Simulation summary

Experiment gives unstrained InP (F-43m) a volume of 25.03 Å³/atom (diffraction).
Task: estimate the GFN1-xTB (tight binding) result for zinc-blende InP (F-43m) (-0.75% biaxial strain in the (111) plane).
Answer: volume 26.4 Å³ per atom

Experiment gives Cr2B (I4/mcm) a volume of 9.67 Å³/atom (diffraction).
Q: What does LDA give for Cr2B (I4/mcm)?
A: The volume is 8.9 Å³ per atom.

Experimentally, AuLuGe (P63mc) has a volume of 19.68 Å³/atom (diffraction).
Q: What does r²SCAN give for AuLuGe (#186)?
A: The volume is 19.9 Å³ per atom.

As measured, ScLaO3 (Pnma) has a volume of 13.31 Å³/atom (diffraction).
Task: estimate the LDA result for ScLaO$_{3}$ (#187).
Answer: volume 17.9 Å³ per atom

Measurements on unstrained TiSi2 (Fddd) find a volume of 14.14 Å³/atom (diffraction).
Task: estimate the BLYP result for C54 TiSi$_{2}$ ((001) biaxial strain, ε = +1%).
Answer: volume 15.3 Å³ per atom

In the lab, Pb3Ca (Pm-3m) shows a volume of 29.25 Å³/atom (diffraction).
Q: What does r2SCAN+D3(BJ) give for Pb$_{3}$Ca (#221)?
A: The volume is 29.0 Å³ per atom.

Task: estimate the PET-OMAD-S (machine-learned potential) result for AlB2-type NbB$_{2}$ (#191).
Answer: volume 9.1 Å³ per atom

Task: estimate the PET-OMAD-S (machine-learned potential) result for KCsH$_{2}$ (#123).
Answer: volume 26.9 Å³ per atom

Task: estimate the GGA-PBEsol result for AlBN$_{2}$ (#115).
Answer: volume 8.1 Å³ per atom

When CdTe (F-43m) is measured, the volume is 34.01 Å³/atom (diffraction).
Q: What does r²SCAN give for CdTe (#194)?
A: The volume is 28.5 Å³ per atom.

Q: What does GGA-PBEsol give for Mo$_{3}$Ag (#221)?
A: The volume is 15.4 Å³ per atom.

As measured, unstrained SiC (F-43m) has a volume of 10.35 Å³/atom (diffraction).
Task: estimate the r²SCAN result for beta-SiC (under uniaxial strain of -1% in the [110] direction).
Answer: volume 10.3 Å³ per atom

As measured, TiC (Fm-3m) has a volume of 10.13 Å³/atom (diffraction).
Q: What does GGA-PBEsol give for rock-salt TiC (#225)?
A: The volume is 9.9 Å³ per atom.

Experiment gives AgI (F-43m) a volume of 34.31 Å³/atom (diffraction).
Q: What does GGA-PBEsol give for AgI (#216)?
A: The volume is 33.5 Å³ per atom.

Experimentally, LiCoO2 (R-3m) has a volume of 8.06 Å³/atom (diffraction).
Q: What does GGA-PBEsol give for layered LiCoO2 (R-3m)?
A: The volume is 7.9 Å³ per atom.

As measured, SrP (P-62m) has a volume of 28.14 Å³/atom (diffraction).
Q: What does PET-OMAD-S (machine-learned potential) give for SrP (#189)?
A: The volume is 27.5 Å³ per atom.